Calculated properties

triclinic IrGeTe₄ in P1̄, triclinic by r2SCAN -> N(E) within ~0.4 eV of E_F 0.429 states/eV per atom, maximum phonon frequency at Γ (simulation cell) 189.5 cm^-1
rhombohedral RbZn₂BO₃Br₂ in R32, rhombohedral by SevenNet-l3i5 (machine-learned potential) -> B_0 27 GPa
SrCaAuAs in F-43m by LDA -> volume per atom 23.6 Å³ per atom
cubic TiMnRhGe in F4̄3m, cubic by SCAN -> volume per atom 13.1 Å³ per atom
rhombohedral SrMgSSe in R3m, rhombohedral by TM -> volume per atom 23.4 Å³ per atom
orthorhombic V₂Cu in Fmmm, orthorhombic by HSE06 -> N(E) within ~0.2 eV of E_F 0.549 states/eV per atom, avg. Fermi velocity v_F 4.435 10⁵ m/s
AgPbSeF in P4/nmm by HISS -> computed direct gap E_g,dir 2.740 eV
rutile tin(IV) oxide in P4₂/mnm, tetragonal by PBEsol (remark: without LO-TO splitting) -> highest optical phonon frequency at Γ 733 cm^-1 [experimental value: highest zone-centre phonon 782 cm⁻¹ (rutile, single crystal, B2g, Raman active)]
RbBa2TaO5 in Immm by PBEsol -> computed direct gap E_g,dir 3.423 eV
monoclinic In₂Se₂BrI in Cm, monoclinic by rVV10 (remark: doubtful: it relaxed to a cell whose proportions differ from the given one's by over 8%; without LO-TO splitting) -> highest optical phonon frequency at Γ 222 cm^-1
tetragonal Ba₃Ti₂O₇ in I4/mmm, tetragonal by HSE06 -> enthalpy of formation -3.20 eV/atom
monoclinic NaLa₂AgTe₄ in P2/m, monoclinic by r2SCAN (remark: without LO-TO splitting) -> highest optical phonon frequency at Γ 162 cm^-1
TaVO5 in P-1 by PET-OMat-S+D3(BJ) (machine-learned potential) -> volume per atom 11.2 Å³ per atom [experimental value: TaVO5 (Pnma): volume 16.19 Å³/atom (diffraction)]
rhombohedral ScIn₃Se₆ in R3m, rhombohedral by LDA (remark: doubtful: the gap is so narrow that the bands may be inverted) -> hole effective mass (harmonic mean over directions) 0.589 mₑ
monoclinic Cu₂CdSnSe₃Te in Cm, monoclinic by LDA -> Hill-averaged shear modulus G_H 22.78 GPa, E_Hill 61.03 GPa, ν_VRH 0.340, polycrystalline longitudinal elastic wave velocity v_l 3.936 km s⁻¹, transverse acoustic velocity v_T in polycrystalline form 1.940 km s⁻¹, θ_D from elastic constants 222.4 K
rhombohedral ZnO (zinc monoxide) in R3m, rhombohedral, +3% uniaxial strain along [0001] by r2SCAN -> lattice parameter along the a axis 3.206 Å, lattice parameter c 24.29 Å, ρ_calc 5.626 g/cm3, mean NN distance 1.982 Å, d_min(Zn–first shell) 1.981 Å, longest Zn–neighbour distance in the first coordination sphere 1.993 Å [experimental value: unstrained ZnO (P63mc): density 5.6 g/cm³ (pigment)]
LiYAl4 in P-3m1 by PBEsol -> enthalpy of formation -0.29 eV/atom
tetragonal Y₂CuZnAs₂O₂ in P4̄m2, tetragonal, +1.6% biaxial strain in the (110) plane by LDA -> N(E) within ~0.2 eV of E_F 0.184 states/eV per atom, strain-induced change in total energy 4.131 meV/atom, mean in-plane normal stress in the tension-positive convention 2.543 GPa
trigonal SrInSiH in P3m1, trigonal by r2SCAN -> volume per atom 21.5 Å³ per atom
tetragonal ZnAg in I4₁/amd, tetragonal by PBEsol -> volume per atom 15.2 Å³ per atom [experimental value: ZnAg (Pm-3m): volume 15.72 Å³/atom (diffraction)]
H6O2ICl in R3m, -1% biaxial strain in the (0001) plane by rVV10 (remark: without LO-TO splitting) -> highest optical phonon frequency at Γ 2902 cm^-1
cubic VRuIrGa in F4̄3m, cubic by r2SCAN -> wavenumber of the lowest-lying optical phonon at the Brillouin zone centre (negative if imaginary) 192.5 cm^-1
tetragonal AuCu₃Zn₄ in P4/mmm, tetragonal, +3% shear strain between [100] and [001] by r2SCAN -> wavenumber of the lowest-lying optical phonon at the Brillouin zone centre (negative if imaginary) 77.06 cm^-1
monoclinic LaY₃In₄O₁₂ in Pm, monoclinic by PBEsol -> hole effective mass (harmonic mean over directions) 1.147 mₑ, Hill-averaged shear modulus G_H 56.25 GPa, E_Hill 150.7 GPa, maximum phonon frequency at Γ (simulation cell) 605.7 cm^-1, mixing energy relative to LaInO₃ and YInO₃ in the Pnma structure 4.982 meV/atom, ν_VRH 0.340